First-principles data

trigonal MgPbN2 (P3m1), under 12 GPa pressure
functional: DFT-PBEsol
calculated E_g: 0.00 eV

MoWS4, sheet, +6% biaxial strain in its plane
functional: hybrid DFT (HSE06)
calculated E_g: 1.11 eV

Y2Se3 (R-3m), on the lattice of La2Se3
functional: r2SCAN+rVV10
calculated E_g: 2.21 eV

orthorhombic Ge2CO6 (C222)
functional: HSE06@PBE
calculated E_g: 5.34 eV

monoclinic AgInW2O8 (silver indium tungsten oxide) (P2/c)
functional: PBE0@PBE
calculated E_g: 4.66 eV
measured: AgInW2O8 (P2/c): band gap 3.12 eV (nanostructure, UV-vis diffuse reflectance)

InGa3P4 (Cm)
functional: GW (G₀W₀@PBE)
calculated E_g: 2.02 eV

trigonal ScInGaN3 (P3m1), uniaxially strained by +0.75% along [1-100]
functional: GW (G₀W₀@PBE)
calculated E_g: 1.29 eV

tetragonal lead titanium oxide (P4mm), (001)-plane biaxial strain: +1%
functional: GW (G₀W₀@LDA)
calculated E_g: 3.46 eV

rhombohedral TiVN2 (R-3m)
functional: DFT (r2SCAN)
calculated E_g: 0.00 eV

C14 ZrMn2 (P63/mmc)
functional: LAK
calculated E_g: 0.00 eV

tetragonal Ba2CuTeSe6 (I4/m), under 1 GPa pressure
functional: DFT-PBEsol
calculated E_g: 0.00 eV

orthorhombic HfSiO4 (hafnium orthosilicate) (Cmmm)
functional: hybrid DFT (HSE06)
calculated E_g: 3.56 eV
measured: HfSiO4 (amorphous): band gap 6.0 eV

trigonal ordered Cd0.5Mg0.5Te (P3m1), under 1.5 GPa pressure
functional: LAK
calculated E_g: 2.25 eV

trigonal BaSr2MgSn2O8 (P-3m1)
functional: DFT-PBE
calculated E_g: 2.22 eV

tetragonal Zr2HfSiO8 (I-4)
functional: PBE+U
calculated E_g: 4.02 eV

trigonal ordered CdSe0.5Te0.5 (P3m1)
functional: GW (G₀W₀@PBE)
calculated E_g: 0.70 eV

51R-carborundum
functional: DFT (r2SCAN)
calculated E_g: 2.37 eV
measured: SiC (8-layer polytype, P63mc): band gap 2.8 eV (optical)

Hg4SSe3 (P3m1)
functional: r2SCANh
remark: doubtful: the k-mesh, or the interpolation on it, may be too coarse
calculated E_g: 0.25 eV

hexagonal La2O3 (P-3m1), -1% biaxial strain in the (0001) plane
functional: GW (G₀W₀@PBE)
remark: doubtful: the step to a band edge, which was taken from another method's bands, may not hold here
calculated E_g: 5.29 eV
measured: unstrained La2O3 (P-3m1): band gap 6.0 eV (approximate)

orthorhombic perovskite barium titanium oxide
functional: DFT-PBEsol
calculated E_g: 2.03 eV
measured: BaTiO3 (P4mm): band gap 3.3 eV (n-type)

TiSiO4 (Imm2), at 7.5 GPa
functional: hybrid DFT (HSE06)
calculated E_g: 5.66 eV

orthorhombic IrCoCu2Al4 (Cmm2), under uniaxial strain of +2.25% in the [010] direction, other dimensions fixed
functional: DFT-PBE
calculated E_g: 0.00 eV

Mg4CuSe5 (I4/mmm)
functional: PW91
calculated E_g: 0.00 eV

orthorhombic BrF3 (bromine(III) fluoride) (Cmc2_1), uniaxially strained by +3% along [001]
functional: HSE06@PBE
calculated E_g: 3.97 eV

trigonal K2NaCl3 (P-3m1), (0001)-plane biaxial strain: +1.5%
functional: DFT (r2SCAN)
calculated E_g: 5.75 eV

monoclinic ordered W0.25Mo0.75STe (Pm), (001)-plane biaxial strain: +3%
functional: DFT (LDA)
calculated E_g: 0.31 eV

cubic BiSb (bismuth antimonide) (Fm-3m)
functional: hybrid DFT (HSE06)
calculated E_g: 0.00 eV

orthorhombic HfPdSi2 (Pmma)
functional: DFT-PBE
calculated E_g: 0.00 eV

monoclinic ordered Ga0.25Al0.75N (Pm), +2.25% biaxial strain parallel to (001), zero out-of-plane strain
functional: HSE06@PBE
calculated E_g: 4.47 eV
measured: Ga0.25Al0.75N (alloy, P63mc): band gap 5.2 eV (film, doped, 295 K, photoluminescence)

InSc2N3 (Immm), on the lattice of YSc2N3
functional: PBE0
calculated E_g: 2.93 eV

WMoTe4, sheet
functional: HSEsol
calculated E_g: 1.61 eV

Cu3Au-type Pt3In
functional: PBE+rVV10L
calculated E_g: 0.00 eV
measured: band gap 0 eV (Cu3Au type, a metal, no gap)